Computed values

Task: estimate the GGA-PBE result for Al3Cu2Pt (space group Fmm2) (remark: doubtful: it includes the strain energy of another functional's geometry).
Answer: heat of formation -0.30 eV per atom

Q: What does GGA-PBE give for MoP (space group P-6m2) (-3% uniaxial strain along [11-20], other dimensions held)?
A: The DOS near EF (about ±0.2 eV) is 0.357 states/eV per atom, the average band velocity magnitude at EF is 6.629 10⁵ m/s, the strain energy is 14.58 meV/atom and the σ_uniaxial (tensile > 0) is -11.02 GPa.

Measurements on CdGa2Te4 (I-4) find a volume of 31.32 Å³/atom (diffraction).
Task: estimate the PET-OMAD-S+D3(BJ) (machine-learned potential) result for defect chalcopyrite CdGa2Te4 (space group I-4).
Answer: volume per atom 29.6 Å³/atom

In the lab, BAs (F-43m) shows a refractive index of 3.29 (at 657 nm, Fabry-Perot interference).
Q: What does DFT-LDA give for cubic BAs?
A: The one-third of the trace of the high-frequency dielectric tensor is 9.647, the orientationally averaged refractive index in the long-wavelength limit is 3.106 and the ne − no is 0.000.

When Cr (Im-3m) is measured, the bulk modulus is 160.1 GPa (293 K).
Task: estimate the DFT-LDA result for Cr (space group Im-3m) (remark: doubtful).
Answer: compression modulus 301 GPa

Q: What does r2SCAN meta-GGA give for AuNaTe (space group P6_3/mmc) (remark: without LO-TO splitting)?
A: The highest-frequency Γ mode without LO–TO splitting is 129 cm^-1.

Q: What does PET-MAD-S 1.6 (machine-learned potential) give for GaAlIn3As5 (space group Cm)?
A: The volume per atom is 26.1 Å³/atom.

Task: estimate the SCAN result for TiCu (space group P-6m2) (at 2.5 GPa).
Answer: DOS near EF (about ±0.2 eV) 0.988 states/eV per atom and average band velocity magnitude at EF 3.173 10⁵ m/s